DFT results

* orthorhombic BaTl2Te4 (space group Cccm): hybrid DFT (HSE06) calculated band gap E_g 0.68 eV
* HfIr2Cu (space group I4/mmm): hybrid DFT (HSE06) calculated band gap E_g 0.00 eV
* scheelite-type ScVO4 (space group I41/a): DFT-LDA calculated band gap E_g 2.28 eV; vs expt.: ScVO4 (I41/amd): optical gap = 3.49 eV (77 K, lowest band of the luminescence excitation spectrum)
* triclinic K2SeSO5 (space group P1): hybrid DFT (HSE06) calculated band gap E_g 5.45 eV
* cubic Ni2SnO4 (space group Fd-3m): hybrid DFT (HSE06) (remark: not the ground state) calculated band gap E_g 2.21 eV
* monoclinic PSeCl (space group P2_1/m): LDA (VWN) calculated band gap E_g 0.52 eV
* Ca2PtSe (space group R-3m): PBEsol+SOC calculated band gap E_g 0.55 eV
* zinc-blende GaSb (space group F-43m), +4.5% shear strain between [110] and [001]: r2SCAN0 calculated band gap E_g 1.37 eV; vs expt.: unstrained GaSb (zincblende, F-43m): band gap = 0.81 eV (4 K)
* tetragonal ZrSc7Sn4 (space group I-42m): hybrid DFT (HSE06) calculated band gap E_g 0.00 eV
* Pt5Au (space group P-62m): hybrid DFT (HSE06) calculated band gap E_g 0.00 eV
* orthorhombic Co4ZrTaSi4 (space group Cmmm), under biaxial strain of +1.6% in the (001) plane: hybrid DFT (HSE06) calculated band gap E_g 0.00 eV
* monoclinic Zr4P2Se3S (space group Pm), -0.75% [100] uniaxial strain: r2SCAN+D3(BJ) calculated band gap E_g 0.00 eV
* CrB-type YGe (space group Cmcm), +0.8% biaxial strain in the (001) plane: hybrid DFT (HSE06) calculated band gap E_g 0.00 eV; vs expt.: unstrained YGe (Cmcm): band gap = 0 eV (metallic, no gap)
* rhombohedral Li2CdSnBr6 (space group R3), under biaxial strain of +1.5% in the (10-10) plane, other dimensions fixed: M06-SX calculated band gap E_g 3.60 eV
* TiWRhGa (space group Imm2): OFR2 calculated band gap E_g 0.00 eV
* CaCu2SiSe4 (space group I-42m), on the lattice of CaCu2SiS4: r2SCAN+D4 calculated band gap E_g 1.46 eV
* cubic Zn3CdSn8 (space group Pm-3m): DFT-LDA calculated band gap E_g 0.00 eV
* orthorhombic WPd2 (space group Immm): OFR2 calculated band gap E_g 0.00 eV
* tetragonal GaAl2N3 (space group I-4m2), at 1.5 gigapascals: RS-DDH calculated band gap E_g 4.90 eV; vs expt.: GaAl2N3 (alloy, P63mc): band gap = 4.87 eV (film, optical transmittance and reflectance)
* monoclinic RbTlSb2S4 (space group C2): DFT-LDA calculated band gap E_g 1.21 eV
* rhombohedral MgCdO2 (space group R3m): hybrid DFT (HSE06) calculated band gap E_g 2.16 eV
* TiVMoRu (space group F-43m): M06-SX calculated band gap E_g 0.00 eV
* InCu2Sn4 (space group R-3m), +2% biaxial strain in the (11-20) plane: hybrid DFT (HSE06) calculated band gap E_g 0.00 eV
* tetragonal LuMgNO (space group P4/mmm): r2SCAN50 calculated band gap E_g 5.03 eV